Calculated properties

With LDA, we obtain for SnGeSb₂Te₅ (Cm, no. 8) (ε_biax = +2% in the (010) plane) an average in-plane normal stress (+ tensile, − compressive) of 1.501 GPa.
With GGA-PBEsol, we obtain for CdZnSe₂ (P6₃mc, no. 186) (ε_biax = -1.5% in the (0001) plane) a (0001) out-of-plane strain of 1.124 %.
Calculations on Pb₂WMoO₈ (I4̄, no. 82) (biaxially strained by +3% in the (100) plane, cell otherwise fixed) with GGA-PBE yield an elastic strain energy of 9.601 meV per atom and an average in-plane normal stress (+ tensile, − compressive) of 3.130 GPa.
Calculations on W₃MoO₁₂ (P4, no. 75) (ε_biax = +1.5% in the (001) plane) with HSE06@PBE yield a computed energy band gap of 1.77 eV.
Calculations on LiAuWCl6 (R3) with rev-vdW-DF2 yield a density ρ of 4.933 g/cm³, an average nearest-neighbor distance of 2.397 Å, a unit-cell edge length a of 6.399 Å, a c of 17.10 Å and an average distance from the W site to its 6 nearest neighbors of 2.370 Å.
Calculations on Pd₃Co₃GeSi₂ (P6̄, no. 174) (AFM stacking of FM (0001) layers) with GGA-PBE yield a unit-cell edge length a of 6.103 Å, a c of 3.640 Å, a density ρ of 8.838 g/cm³ and an average nearest-neighbor distance of 2.383 Å.
Calculations on MoFeGa₂Ge₂ (P4̄m2, no. 115) with PET-OMat-S (machine-learned potential) yield a lowest optical-branch frequency at the BZ center (negative for an imaginary mode) of 55.05 cm⁻¹.
Calculations on wurtzite CdS (P63mc) (+1% biaxial strain in the (0001) plane) with HSE06@PBE yield a computed energy band gap of 2.10 eV. When unstrained CdS (wurtzite, P63mc) is measured, the band gap is 2.42 eV (at Γ).
Calculations on Al₄PAs₂Sb (R3m, no. 160) with PET-MAD-S 1.6 (machine-learned potential) yield a V/N of 23.8 A^3/atom.
With HSEsol, we obtain for a 2D form of ScInSb₂Se₆ (remark: doubtful) an IP of 5.63 eV.
With PBE+U, we obtain for Gd2Pt2In (Pbam) a maximum spin magnetic moment on a single atom of 6.920 Bohr magnetons.
Calculations on cuprite-type Ag₂O (ε_biax = -0.8% in the (001) plane) with GGA-PBEsol yield a lowest optical-branch frequency at the BZ center (negative for an imaginary mode) of 42.79 cm⁻¹.
With GGA-PBE, we obtain for δ-WN (P-6m2) (+2% biaxial strain in the (0001) plane) (remark: without LO-TO splitting) a maximum zone-center phonon frequency (no LO-TO splitting) of 443 cm⁻¹.
Calculations on CaAl₂HfO₆ (Imm2, no. 44) (uniaxial strain ε = +2.4% along [100]) with GGA-PBEsol yield a unit-cell edge length a of 5.334 Å, a unit-cell parameter b of 7.358 Å, a c of 5.108 Å, a density ρ of 6.104 g/cm³, an average nearest-neighbor distance of 1.938 Å and a shortest Hf–X distance (X in the first shell) of 2.043 Å.
Calculations on InAl₃O₆ (R3, no. 146) with WC (remark: doubtful: it includes the strain energy of another functional's geometry) yield an E_form of -2.72 eV per atom.
Calculations on a 2D form of HfS₂ with GGA-PBEsol yield an IP of 6.40 eV.
Calculations on InGa2PAs2 (Imm2) with GFN1-xTB (tight binding) yield a V/N of 24.0 A^3/atom.
Calculations on Sb₂Ga₃P₅ (I4̄m2, no. 119) with PET-OMat-S (machine-learned potential) yield an E_form of -0.04 eV per atom.
With GGA-PBEsol, we obtain for PbSi (Fm3̄m, no. 225) a mean density of states in a window of roughly ±0.2 eV centred on EF of 0.588 states/eV per atom and an average electron speed at the Fermi level of 13.33 10⁵ m/s.
With rev-vdW-DF2, we obtain for PbSi₃C₃Sn (P3m1, no. 156) (+3% strain along [112̄0], no Poisson relaxation) a tension-positive uniaxial stress of 6.766 GPa.
With GGA-PBE, we obtain for CoAl (C2/m, no. 12) (FM ordering) a unit-cell edge length a of 8.475 Å, a unit-cell parameter b of 3.862 Å, a c of 4.955 Å, a density ρ of 5.870 g/cm³, an average nearest-neighbor distance of 2.433 Å and a ∠(a, c) of the conventional cell of 115.9 degrees. Experimentally, Co0.4989Al0.4989 (alloy, B2, Pm-3m) has a density of 6 g/cm³ (polycrystal).
With GGA-PBEsol, we obtain for calcite-type VBO3 (R-3c) (+2.4% biaxial strain in the (0001) plane) a mean density of states in a window of roughly ±0.2 eV centred on EF of 0.442 states/eV per atom, a near-EF spin polarization of 100 %, a maximum spin magnetic moment on a single atom of 1.583 Bohr magnetons and an average in-plane normal stress (+ tensile, − compressive) of 9.542 GPa.
Calculations on TiAs (Fm-3m) with GGA-PBEsol yield a V/N of 16.8 A^3/atom.
With GGA-PBE, we obtain for Cu₂InGaO₄ (P3̄m1, no. 164) a VRH shear modulus G of 41.74 GPa, a Hill Young's modulus EH of 113.1 GPa, a C11 of 170.6 GPa, a C12 of 78.71 GPa and a C13 of 95.55 GPa.
With LDA, we obtain for Zn4HfSiO8 (I-4) an E_form of -2.39 eV per atom.
With PET-OMat-S (machine-learned potential), we obtain for MgCu₅S₆ (Cm, no. 8) a V/N of 18.5 A^3/atom.
Calculations on ZrMoCN (P3m1, no. 156) with LDA yield a mean density of states in a window of roughly ±0.2 eV centred on EF of 0.733 states/eV per atom and an average electron speed at the Fermi level of 3.076 10⁵ m/s.
Calculations on cubic PbTiO3 (Pm-3m) with r²SCAN yield a density ρ of 8.259 g/cm³, an average nearest-neighbor distance of 2.131 Å, a unit-cell edge length a of 3.935 Å and an average distance from the Pb site to its 12 nearest neighbors of 2.783 Å. Measurements on PbTiO3 (Pm-3m) find a = 3.97 Å (cubic). Measurements on PbTiO3 (P4mm) find a density of 7.72 g/cm³ (ceramic).
With LDA, we obtain for V (Im-3m) a compression modulus of 207 GPa. Experiment gives it a bulk modulus of 157 GPa (shock wave).
Calculations on MoCoNiSi₃ (R3m, no. 160) (ε_biax = +0.8% in the (0001) plane) with GGA-PBEsol yield a mean density of states in a window of roughly ±0.2 eV centred on EF of 0.705 states/eV per atom, an elastic strain energy of 1.773 meV per atom and an average in-plane normal stress (+ tensile, − compressive) of 2.333 GPa.
With GGA-PBE, we obtain for La2YLuO6 (P21/c) a shortest O–X distance (X in the first shell) of 2.197 Å and a longest O–neighbour distance in the first coordination sphere of 2.539 Å.
With GGA-PBEsol, we obtain for Cu₃TeS₃Cl (R3m, no. 160) a unit-cell edge length a of 7.278 Å, a c of 10.14 Å, a density ρ of 4.819 g/cm³, an average nearest-neighbor distance of 2.293 Å, a shortest Cl–X distance (X in the first shell) of 2.428 Å and a longest Cl–neighbour distance in the first coordination sphere of 2.428 Å. Experiment gives Cu3TeS3Cl (R3m) a = 7.361, c = 10.401 Å (293 K, diffraction).